Within DFT (PBEsol), a neutral Zn antisite on the Ni site (site 1 of 2) in TaNi6Zn (P-6m2) (relative to the pure elements, supercell of 24 atoms) is found to have a defect formation energy of 0.20 eV.
Within DFT (r2SCAN), Ru4Co7Ni (P3m1) is found to have a density of states within about 0.4 eV of the Fermi level of 0.957 states/eV per atom, a spin polarisation near the Fermi level of -25.93 % and a largest spin moment on one atom of 1.911 μB.
A neutral Ir vacancy defect (4-fold site) in ScIr6Si4 (P-6m2) (relative to the pure elements, supercell of 33 atoms) was studied in DFT (r2SCAN), where its defect formation energy equals 1.59 eV.
Within hybrid DFT (HSE06), Ti5Ir6Zn (Immm) is found to have a density of states within about 0.4 eV of the Fermi level of 0.426 states/eV per atom.
the LaNi2BiAs(100) surface (P4/nmm) (film thickness 6.6 Å) was studied in DFT (LDA) (remark: doubtful: the cells may differ in a second way, such as a distortion that only some of them made, so their differences needn't come from the stated change), where its work function equals 4.04 eV.
the Rb2NbCl6(111) surface (Fm-3m) (film thickness 11.5 Å) was studied in PET-OMAD-S (machine-learned potential), where its surface energy equals 0.06 J/m2.
A neutral Mo-on-Ti antisite in TiMoSi (Pnma) (24-atom cell, from the pure elements) was studied in vdW-DF-C09 (remark: doubtful: it includes the strain energy of another functional's geometry), where its defect formation energy equals 1.35 eV.
Within DFT (r2SCAN), the (11-20) surface of V3AgS6 (R-3) (5.5 Å film) is found to have an electron affinity of 5.40 eV.
Within DFT (r2SCAN), Hf2Ti2P5 (C2/m) is found to have a density of 6.159 g/cm³, a mean distance to the nearest neighbour of 2.501 Å, a lattice constant a of 11.29 Å, a lattice constant b of 5.110 Å, a lattice constant c of 7.946 Å and a β of the conventional cell of 134.4 °.
the K3BP2(110) surface (C2/c) (film thickness 12.3 Å) was studied in hybrid DFT (HSE06), where its calculated smallest direct gap equals 2.081 eV.
Ba2SrRu3O9 (R-3m) was studied in MS1 (remark: doubtful: it includes the strain energy of another functional's geometry), where its energy of mixing from BaRuO3 and SrRuO3 in the R-3m structure equals 3.206 meV/atom.
the wolframite-type magnesium molybdate(001) surface (film thickness 9.8 Å) was studied in DFT (LDA), where its calculated smallest direct gap equals 3.178 eV. Experimentally, bulk MgMoO4 (C2/m) has a band gap of 4.97 eV (single crystal, optical absorption edge).
A substitutional S impurity at the Sb site (site 2 of 2) in trizinc diantimonide (Zn3Sb2) (P-1) (1 in every 12 substituted) was studied in DFT (PBEsol), where its density of states within about 0.4 eV of the Fermi level equals 0.130 states/eV per atom.
Within hybrid DFT (HSE06), the HfTaB4(11-20) surface (P6/mmm) (film thickness 6.2 Å) is found to have a calculated band gap of 0.00 eV.
Mg2Sc3Hf (P4/mmm) was studied in SCAN, where its density of states within about 0.4 eV of the Fermi level equals 1.014 states/eV per atom.
Within r2SCAN+D3(BJ), a neutral Sn self-interstitial in Zr5Sn3S (P6_3/mcm) (calculated in a cell of 36 atoms) (remark: doubtful: the average over energy may be far from the value at the Fermi level itself, and can even change the other way) is found to have a density of states within about 0.4 eV of the Fermi level of 0.444 states/eV per atom.
A neutral Pt vacancy defect in BaPtN (P4_2/mmc) (relative to the pure elements, supercell of 24 atoms) was studied in DFT (r2SCAN), where its defect formation energy equals 2.67 eV.
The (110) surface of Zr3Ti2Zn (P4/mmm) (8.6 Å film) was studied in DFT (LDA), where its work function equals 4.09 eV.
A substitutional Pt impurity at the Co site in B2 cobalt monoaluminide (Pm-3m) (1 in every 16 substituted) was studied in hybrid DFT (HSE06), where its density of states within about 0.4 eV of the Fermi level equals 0.334 states/eV per atom.
A substitutional Al impurity at the B site in manganese diboride (MnB2) (P6/mmm) (1 in every 16 substituted) was studied in HISS, where its density of states within about 0.4 eV of the Fermi level equals 0.067 states/eV per atom, its net spin moment of the cell equals 0.007 μB and its largest spin moment on one atom equals 3.496 μB.
A substitutional Ni impurity at the Co site (next to 8 Co and 4 Pd) in Co5Pd3 (I4/mmm) (x_Ni = 20%) was studied in DFT (r2SCAN), where its density of states within about 0.4 eV of the Fermi level equals 0.828 states/eV per atom, its spin polarisation near the Fermi level equals -69.14 %, its net spin moment of the cell equals 9.801 μB and its largest spin moment on one atom equals 2.115 μB.
SrZnOTe (P2_1) was studied in hybrid DFT (HSE06), where its calculated widest gap near the Fermi level equals 2.745 eV and its calculated gap between filled and empty levels equals 2.745 eV.
ordered BiI0.5Br2.5 (P1) was studied in PBEsol+D3, where its mean electron mass equals 0.65 m_e.
ordered InTe0.25S0.75 (Pm) was studied in DFT (PBEsol), where its energy of formation equals -0.44 eV/atom.